Calculations on monoclinic HgZn$_2$AgMg$_2$ (No. 12) with BEEF-vdW yield a density of states within about 0.2 eV of the Fermi level of 0.295 states/eV per atom.

Calculations on Nb3RuCN2 (Immm) with PBEsol (remark: without LO-TO splitting) yield a highest zone-center phonon frequency of 736 cm-1.

Experiment gives MnO (rhombohedrally distorted rocksalt, antiferromagnetic, Fm-3m) an ordered moment of 4.55 μB (for Mn, 7.7 K, neutron powder diffraction). With PBEsol, we obtain for MnO (F-43m) a density of states within about 0.4 eV of the Fermi level of 0.434 states/eV per atom, a spin polarisation near the Fermi level of -3.27 %, a highest zone-centre vibration of the computed cell of 445.4 cm⁻¹ and a largest spin moment on one atom of 4.056 μB.

With revTPSS, we obtain for Rh2CuAl (Fm-3m) a volume of 13 Å³/atom.

With r²SCAN, we obtain for tetragonal Fe$_3$Mo (No. 139) (remark: doubtful: it relaxed to a cell whose proportions differ from the given one's by over 8%) a formation energy of 0.3 eV/atom.

With PBEsol+DMFT, we obtain for Hf3TiP4 (P3m1) (at 7.5 GPa) a largest lasting moment of a d shell in the paramagnet of 0.086 μB, a largest instantaneous moment of a d shell of 1.603 μB and a mass enhancement of the quasiparticles of 1.053.

Calculations on Hf2NbCN2 (I4mm) with HSE12s+SOC yield a density of states within about 0.2 eV of the Fermi level of 0.256 states/eV per atom.

With LDA, we obtain for tetragonal K$_2$NaI$_3$ (No. 139) a computed band gap of 3.8 eV.

With rVV10, we obtain for trigonal Mo$_3$TaS$_4$Se$_4$ (No. 156) (remark: without LO-TO splitting) a highest zone-center phonon frequency of 426 cm-1.

Calculations on CaBr3 (P-1) (on the lattice of SrBr3) with SOGGA11-X yield a computed band gap of 4.4 eV.

With r2SCAN0, we obtain for TiSnPtS6 (R3) (at 8 GPa) a computed band gap of 1.4 eV.

With HSE03, we obtain for tetragonal InZnZrHf (No. 99) (at the lattice parameters of HfTiZnIn) (remark: without LO-TO splitting) a highest zone-center phonon frequency of 217 cm-1.

With r²SCAN, we obtain for blue gold (In$_2$Au) (under uniaxial strain of +1.5% in the [110] direction, other dimensions fixed) a mean distance to the nearest neighbour of 2.855 Å, a shortest distance from Au to its first shell of neighbours of 2.855 Å and a longest distance from Au to its first shell of neighbours of 2.868 Å.

Measurements on CuSn (P63/mmc) find a volume of 19.33 Å³/atom (diffraction). With MS2, we obtain for NiAs-type CuSn a volume of 18 Å³/atom.

Calculations on tetragonal InCaN (No. 129) with PBEsol (remark: without LO-TO splitting) yield a highest zone-center phonon frequency of 635 cm-1.

Calculations on cubic Cd$_3$Ca (No. 221) (at the lattice parameters of CaIn$_3$) with HSE06 yield a density of states within about 0.2 eV of the Fermi level of 0.479 states/eV per atom and a mean Fermi velocity of 9.058 10⁵ m/s.

With PBEsol, we obtain for rhombohedral Al$_3$In$_2$P$_2$Sb$_3$ (No. 160) (under an applied pressure of 1 GPa) (remark: without LO-TO splitting) a highest zone-center phonon frequency of 431 cm-1.

Calculations on KInS (P21/m) (+3% biaxial strain in the (001) plane, other dimensions held) with r²SCAN yield a mean distance to the nearest neighbour of 2.849 Å, a shortest distance from In to its first shell of neighbours of 2.641 Å and a longest distance from In to its first shell of neighbours of 2.925 Å.

With PBEsol, we obtain for Mg2InPN4 (Pmn21) a bulk modulus of 151 GPa.

Calculations on rhombohedral AlBAsSb (No. 160) with r2SCAN+rVV10 (remark: doubtful: it includes the strain energy of another functional's geometry) yield a formation energy of 0.3 eV/atom.

With HSE06, we obtain for orthorhombic HfCdAg$_2$S$_2$Te$_2$ (No. 42) a formation energy of -0.6 eV/atom.

Calculations on BaCa3Sn2Bi2 (Fmmm) with HSE06 yield a computed band gap of 0.0 eV.

As measured, unstrained NbB (Cmcm) has a volume of 11.39 Å³/atom (diffraction). With optB86b-vdW, we obtain for CrB-type niobium monoboride (No. 63) (+4.5% isotropic strain within the (010) plane) a volume of 12 Å³/atom.

With r²SCAN, we obtain for SrTa2Si2C (P4/mmm) a resistivity times mean free path, ρλ (along c) of 61.46 10⁻¹⁶ Ω m².

Calculations on monoclinic GaInCdSe$_2$Te$_2$ (No. 5) with AM05 yield a computed band gap of 0.9 eV.

With PET-OMat-S (machine-learned potential), we obtain for Mn3AsTe4 (I-42m) (remark: not the ground state) a formation energy of 0.1 eV/atom.

Calculations on cubic Nb$_3$TiC$_4$ (No. 221) (at the lattice parameters of Nb$_3$CrC$_4$) with r²SCAN (remark: without LO-TO splitting) yield a highest zone-center phonon frequency of 615 cm-1.

With HSE06, we obtain for rhombohedral AlGa$_4$P$_2$As$_3$ (No. 160) (-1.5% isotropic strain within the (0001) plane) a strain normal to the (0001) plane of 0.687 %.

With WC, we obtain for Ba2MgCd3Ge4 (C222) (+1% biaxial strain in the (001) plane) a computed band gap of 0.0 eV.

With r2SCAN+D4, we obtain for triclinic SbAs$_3$N$_4$O$_4$ (No. 1) (remark: doubtful: it includes the strain energy of another functional's geometry) an energy of mixing from SbNO and AsNO in the Cc structure of 1.142 meV/atom.

With PBEsol, we obtain for rhombohedral RuFrF$_6$ (No. 148) an elastic constant C44 of 2.80 GPa, a Poisson's ratio (Hill average) of 0.247, a longitudinal speed of sound in a polycrystal of 1.778 km/s, a transverse speed of sound in a polycrystal of 1.030 km/s and an elastic Debye temperature of 127.5 K.

Calculations on hexagonal Ir$_6$WZr (No. 187) with HSE06 yield a computed band gap of 0.0 eV.